First-principles data

film of CoPt (100) [P4/mmm] on Y3GaO6 (110) [Cmc2_1] by r²SCAN+rVV10 with HSE06 band edges (remark: this method failed a lab check: a barrier's change between two metals on one substrate) => Schottky barrier to the conduction band 2.50 eV, Schottky barrier to the valence band 2.94 eV
Si (111) [Fd-3m] covered by Sc2Se3 (001) [Fddd], lattice match 3 by r²SCAN+rVV10 with HSE06 band edges => VBO (Sc2Se3 − Si) -0.250 eV, CBO (Sc2Se3 − Si) -0.117 eV
GeO2 (100) [P4_2/mnm] covered by SrS2 (112) [I4/mcm] by r²SCAN+rVV10 => W_sep 0.813 J/m^2, shortest interatomic distance across the interface 2.38 Å, interfacial dipole shift -1.65 eV
Mg (10-10)/single-layer MoS2 by r²SCAN+rVV10 with HSE06 band edges (remark: this method failed a lab check: a barrier's change between two contacts, against spectra) => Schottky barrier to the conduction band 0.363 eV, Schottky barrier to the valence band 1.72 eV
CuAl2 (101) [I4/mcm] covered by ThIr5 (10-10) [P6/mmm] by r²SCAN+rVV10 => W_sep 4.45 J/m^2, shortest interatomic distance across the interface 2.35 Å, contact potential Vc 0.901 eV
2L-ScTe3 by r²SCAN+rVV10 (remark: this method failed a lab check: work of separation) => work of separation W_sep 0.389 J/m^2
AlB2-type MnB2 (P6/mmm, No. 191) by DFT (r2SCAN) => bulk elastic modulus 196 GPa; vs experiment: bulk modulus = 169.9 GPa (powder, X-ray diffraction in a diamond anvil cell)
I4/mmm Ba2SnO4(001) on F-43m AlAs(110) by r²SCAN+rVV10 with HSE06 band edges => VBO (Ba2SnO4 − AlAs) -2.03 eV, CBO (Ba2SnO4 − AlAs) 0.408 eV
Ge0.90625Si0.09375/Si heterojunction, strained to Si (110) by HSE06 with spin–orbit coupling => CBO (Si − Ge0.90625Si0.09375) -0.126 eV, VBO (Ge0.90625Si0.09375 − Si) 0.985 eV, computed Eg(Si0.09375Ge0.90625) 0.263 eV, computed Eg(Si) 1.12 eV
InGaO3 (10-12) [P6_3/mmc] covered by Ba2ZnAs2 (010) [Ibam] by r²SCAN+rVV10 => W_sep 1.04 J/m^2, shortest interatomic distance across the interface 2.48 Å, interfacial dipole shift -2.92 eV
WSi/amorphous ZrO2 stack by DFT (r2SCAN) (remark: a learned potential made the glass; this method failed a lab check: effective work function on HfO₂) => effective workfunction Φ_eff 4.09 eV
Ca2Pt3O8 (R-3m) by DFT (r2SCAN) => computed band gap 1.44 eV
AlP (110) [F-43m] covered by LuPd (110) [Pm-3m] by r²SCAN+rVV10 => shortest interatomic distance across the interface 2.56 Å, interfacial dipole shift -1.05 eV
2D heterostructure arsenene/Bi2Te3 by r²SCAN+rVV10 with HSE06 band edges (remark: this method failed a lab check: barrier for holes) => VBO (Bi2Te3 − arsenene) 0.0651 eV
SiO2 (10-11) [P3_221] covered by PbS (110) [Fm-3m], lattice match 2 by r²SCAN+rVV10 => shortest interatomic distance across the interface 2.06 Å
rhombohedral ZnAlAsS (R3m, No. 160) by DFT (r2SCAN) => r2SCAN work of adhesion to Ag(001) 0.59 J/m^2, r²SCAN-calculated excess energy per unit area of the interface with Ag(001) 1.06 J/m^2, Wad/W_coh with Ag(001) (r2SCAN) 0.30
Ni (111)–antifluorite-type Li2O (110) interface by r²SCAN+rVV10 (remark: this method failed a lab check: a work of adhesion's change between two substrates) => W_sep 1.27 J/m^2, work of adhesion (capped at twice the metal surface energy) 1.27 J/m^2, contact angle 119 deg
Fm-3m Pt(111) on Aem2 Ta3S2(010) by r²SCAN+rVV10 => W_sep 1.41 J/m^2, shortest interatomic distance across the interface 2.27 Å, contact potential Vc 0.847 eV
I-42d MgGeAs2(110) on Fm-3m SrS(100), fit 2 by r²SCAN+rVV10 with HSE06 band edges => VBO (MgGeAs2 − SrS) 1.32 eV, CBO (MgGeAs2 − SrS) -0.580 eV
Nb2CP (P63/mmc), partner: Ru(0001), face: (0 0 1) by DFT (r2SCAN) => r2SCAN work of adhesion to Ru(0001) 4.92 J/m^2
film of SrRuO3 (100) [Pnma] on ZrOS (110) [P2_13] by r²SCAN+rVV10 with HSE06 band edges (remark: this method failed a lab check: a barrier's change between two metals on one substrate) => Schottky barrier to the conduction band 2.24 eV, Schottky barrier to the valence band 1.24 eV
R-3m Ba2NF(0001) on R-3m YOF(0001) by r²SCAN+rVV10 with HSE06 band edges => VBO (Ba2NF − YOF) 4.13 eV, CBO (Ba2NF − YOF) -0.692 eV
SnO2 (110) [P4_2/mnm] covered by TlInTe2 (110) [I4/mcm] by r²SCAN+rVV10 with HSE06 band edges => VBO (TlInTe2 − SnO2) 3.21 eV, CBO (TlInTe2 − SnO2) 1.27 eV
Ba2OTe (001) [P4/nmm] covered by Mg (0001) [P6_3/mmc] by r²SCAN+rVV10 (remark: this method failed a lab check: work of separation) => W_sep 0.374 J/m^2